WC predicts that Ga3AlN4 (P3m1) (+1% biaxial strain in the (10-10) plane) (remark: doubtful: it includes the strain energy of another functional's geometry) has an energy relative to the unstrained cell of -3.855 meV/atom.
vdW-DF2 gives LiScF₄ (lithium scandium tetrafluoride) (R3̄m) (shear strain of +4.5% between the [0001] and [11̄00] directions) a hole mass (harmonic mean over directions) of 2.422 m_e, an energy relative to the unstrained cell of 2.981 meV/atom and a shear stress of 1.845 GPa.
HSE06@PBE predicts that Sr2NBr (R-3m) has a computed band gap of 3.06 eV.
PBE predicts that InGa₂N₃ (P6₃mc) (biaxially strained by -0.5% in the (0001) plane) has a lattice constant a of 3.319 Å, a lattice constant c of 16.45 Å, a density of 6.272 g/cm³, a mean distance to the nearest neighbour of 1.991 Å, a shortest distance from N to its first shell of neighbours of 1.943 Å and a longest distance from N to its first shell of neighbours of 2.195 Å.
LDA predicts that NiAl4 (C2/m) (at 5 GPa) has a density of states within about 0.2 eV of the Fermi level of 0.355 states/eV per atom.
When CoAl2O4 (Fd-3m) is measured, the band gap is 3.9 eV (powder, nanostructure, diffuse reflectance). HSE06 predicts that cobalt aluminate spinel ((001) biaxial strain, ε∥ = +3.6%, ε⊥ = 0) has a computed band gap of 4.76 eV.
GFN1-xTB (tight binding) gives Si5C4Ge (P3m1) (at 16 GPa) a volume of 12.0 Å³/atom.
PBE gives PtAg₃ (P2/m) a volume of 17.2 Å³/atom.
PBE gives HfZr3O8 (I4/mmm) a computed band gap of 3.35 eV.
Stillinger-Weber (force field) predicts that Hg4SeTe3 (R3m) (-4.5% biaxial strain in the (0001) plane) has a volume of 30.7 Å³/atom.
LDA gives In2GaP3 (I-4m2) a formation energy of -0.26 eV/atom.
PBEsol gives ScLuAl₂O₆ (P3̄m1) a formation energy of -3.41 eV/atom.
PW91 gives ZnGeN₂ (zinc germanium nitride) (R3m) (biaxially strained by -1.6% in the (0001) plane) a lowest optical phonon at the zone centre (negative if imaginary) of 112.5 cm⁻¹.
rSCAN predicts that GaSb (gallium antimonide) has a volume of 28.8 Å³/atom.
PBEsol predicts that WMoN3F3 (Cm) (-2.4% biaxial strain in the (100) plane) has a lattice constant a of 7.857 Å, a lattice constant b of 7.793 Å, a lattice constant c of 3.849 Å, a density of 5.339 g/cm³, a mean distance to the nearest neighbour of 1.849 Å and a shortest distance from N to its first shell of neighbours of 1.706 Å.
optB88-vdW gives Y3TaO7 (Cmcm) (at 4 GPa) a hole mass (harmonic mean over directions) of 1.764 m_e.
PBE+U predicts that AgMnInF₆ (P321) has a formation energy of -2.51 eV/atom.
As measured, unstrained CuFeSe2 (P-42c) has a volume of 21.12 Å³/atom (diffraction). PET-OMat-S (machine-learned potential) gives CuFeSe2 (P3m1) (-0.75% biaxial strain in the (0001) plane) a volume of 21.2 Å³/atom.
PET-OMat-S (machine-learned potential) predicts that TiB (Pnma) (+1% biaxial strain in the (001) plane) has an energy relative to the unstrained cell of 3.056 meV/atom and a mean in-plane stress, positive in tension of 4.492 GPa.
LDA (VWN) predicts that bulk Janus 3R-MoSSe (-1% [112̄0] uniaxial strain) has a computed smallest direct gap of 1.703 eV.
PBE gives Ga2Al2P3As (Amm2) (-1.2% uniaxial strain along [010]) a lowest optical phonon at the zone centre (negative if imaginary) of 77.92 cm⁻¹, a mean electronic relative permittivity of 9.834 and a long-wavelength refractive index (mean over directions) of 3.136.
HSE03 predicts that SnC (tin carbide) (P6₃mc) (-1.5% [11̄00] uniaxial strain) has a computed smallest direct gap of 1.556 eV.
PBE predicts that a nanosheet of MnFeTe₂ (uniaxial strain of +1% in the sheet plane, transverse to the shortest primitive vector) has a work function of 4.32 eV.
MEAM (force field) predicts that MnFeCo (P3m1) (remark: without LO-TO splitting) has a highest zone-center phonon of 259 cm-1.
LDA gives CsPbClBr₂ (P4/mmm) (-4.5% strain along [100], no Poisson relaxation) an electron effective mass of 0.14 m_e.
LDA gives In₂GaAlO₆ (P6̄m2) a shear modulus (Hill average) of 88.18 GPa, a Young's modulus (Hill average) of 231.7 GPa, an elastic constant C11 of 310.2 GPa, an elastic constant C12 of 166.8 GPa and an elastic constant C13 of 147.5 GPa.
PBE+U gives PdV₂O₆ (R3) a formation energy of -1.74 eV/atom.
PBEsol predicts that CoSi₂ (cobalt disilicide) (P6/mmm) (at 4 GPa) has a density of states within about 0.2 eV of the Fermi level of 0.927 states/eV per atom, a mean Fermi velocity of 3.740 10⁵ m/s and an enthalpy relative to the P-3m1 structure of 510.7 meV/atom.
MACE-MPA-0+D3(BJ) (machine-learned potential) gives Al₇As₄Sb₃ (R3m) a bulk modulus of 73 GPa.
PBE+D3(BJ) gives ZrSnS2Se2 (Pm) (+3.6% biaxial strain in the (100) plane) a longest distance from Se to its first shell of neighbours of 2.821 Å and a strain normal to the (100) plane of -4.268 %.
In the lab, ZrSiO4 (zircon, I41/amd) shows a density of 4.68 g/cm³ (theoretical density). PBEsol gives ZrSiO₄ (zirconium silicate) (F4̄3m) a density of 2.180 g/cm³, a mean distance to the nearest neighbour of 1.677 Å, a lattice constant a of 8.235 Å and a mean distance from the Zr site to its 4 nearest neighbours of 1.941 Å.
PET-OMAD-S (machine-learned potential) gives Sc₂ZrN₂S₂ (P6̄m2) (remark: without LO-TO splitting) a highest zone-center phonon of 696 cm-1.